DFT results

Formula, Space group, Case, Functional, Remark, Result, measured
PbSi7C3Ge5, R3m, -, PET-MAD-S 1.6 (machine-learned potential), -, lowest Γ-point phonon frequency excluding acoustic modes (imaginary reported as negative) 33.16 1/cm, -
Mg2Sn3ZnO6, Pm, -, r2SCAN, -, electron band mass 0.50 mₑ, -
TaWS2Se2, R3m, -, r2SCAN+D3(BJ), -, formation energy from the elements -0.93 eV atom⁻¹, -
MgIn2GaSn2, Ibam, -, r2SCAN+D3(BJ), -, mean atomic volume 24.8 Å3/atom, -
LaAu4In3, P4/mmm, -, r2SCAN, -, density ρ 11.15 g/cm^3; mean distance to the closest neighbouring atom 2.822 angstrom; lattice parameter along the a axis 4.832 angstrom; unit-cell parameter c 8.105 angstrom; average distance from the In site to its first coordination shell 2.763 angstrom, -
Co2NiCu4, P1, -, BEEF-vdW, -, average DOS within approximately ±0.2 eV of the Fermi level 0.886 states/eV per atom; spin polarisation of the electronic states near the Fermi level -62.86 %; largest on-site spin moment 1.612 μ_B, -
SnTe2, R-3m, -, HSE06+D3(BJ), -, calculated energy band gap 0.00 eV, -
ordered In0.75Al0.25As0.5Sb0.5, P-4m2, +2.4% [100] uniaxial strain, PBEsol, -, calculated energy band gap 0.00 eV, -
TiCo, Pm-3m, -, PBEsol+SOC, -, total magnetic moment per atom 0.34 μB per atom, -
Hf2NbFe4Ge4, Immm, FM, r2SCAN, -, lattice parameter along the a axis 3.951 angstrom; lattice constant b 6.560 angstrom; unit-cell parameter c 12.76 angstrom; density ρ 9.678 g/cm^3; mean distance to the closest neighbouring atom 2.480 angstrom, -
Cu9In2Ge, P4/mmm, -, HISS+SOC, -, calculated energy band gap 0.00 eV, -
Y2Zn2Cd, P4/mbm, -, PBEsol, -, B0 69 GPa, -
MgMoN2, P3m1, "P3m1 configuration, 25% heteroatomic pairs", PET-OMAD-S (machine-learned potential), -, mean atomic volume 9.8 Å3/atom, "MgMoN2 (P63/mmc): volume = 9.68 Å³/atom (298 K, diffraction)"
CdSb2S4, R-3m, -, PET-MAD-S 1.6+D3(BJ) (machine-learned potential), -, lowest Γ-point phonon frequency excluding acoustic modes (imaginary reported as negative) 39.61 1/cm, -
La2Al2Pb3Ge, P3m1, +1.6% [11-20] uniaxial strain, PET-OMAD-S (machine-learned potential), -, mean atomic volume 27.7 Å3/atom, -
ordered Si0.5Ge0.5, P-4m2, -, AM05, -, median photon energy of the optical transitions 3.506 eV, -
CaMnF6, C2/m, -, RPA@r2SCAN, -, E − E(R-3) 5.91 meV atom⁻¹, -
MgBi2O4, C2/m, -, HSE06, -, mean atomic volume 14.6 Å3/atom, -
BaAgCl6, R-3m, -, PBEsol, -, average DOS within approximately ±0.2 eV of the Fermi level 0.331 states/eV per atom, -
Pd6Ga, R-3, -, HSE06, -, mean atomic volume 15.0 Å3/atom, -
V2CSb, P6_3/mmc, in the Ti2CSb lattice, HISS, -, average DOS within approximately ±0.2 eV of the Fermi level 0.488 states/eV per atom, -
CaLaGaPb, Amm2, -, PBEsol, -, lowest Γ-point phonon frequency excluding acoustic modes (imaginary reported as negative) 67.56 1/cm, -
ordered Si0.5Sn0.5, P6_3mc, -, r2SCAN, -, B0 64 GPa, -
MnCoSn, Cmcm, -, HSE06, doubtful: it relaxed to a cell whose proportions differ from the given one's by over 8%, mean atomic volume 17.0 Å3/atom, -